Computed values

Crystal, Symmetry, Functional, Mean atomic volume [Å3/atom], lab value
MgNb4O10, "P1, triclinic", r2SCAN meta-GGA, 11.8, -
Ra3Si6O9N4, "P3, trigonal", r2SCAN meta-GGA, 14.7, -
Y3Co, "Pnma, orthorhombic", r2SCAN meta-GGA, 26.4, -
ZrSnSe4, "Imm2, orthorhombic", rev-vdW-DF2, 26.2, -
Ba2PbO3, "P-1, triclinic", HSE06 hybrid DFT, 22.8, -
Ca4As2S, I-42d, r2SCAN+rVV10, 24.2, -
CsTlPb, "Imma, orthorhombic", r2SCAN meta-GGA, 38.0, -
Li2Ca2Ge5O13, "P-1, triclinic", r2SCAN meta-GGA, 13.3, -
AgIn2AsS2, "I-4m2, tetragonal", r2SCAN+rVV10, 25.5, -
TiO, Fm-3m, DFT (PBEsol), 9.4, volume = 9.89 Å³/atom (diffraction)
Ta2NbO7F, "Cmmm, orthorhombic", r2SCAN meta-GGA, 12.1, -
Sr2RhGe, R3m, optB86b-vdW, 32.1, -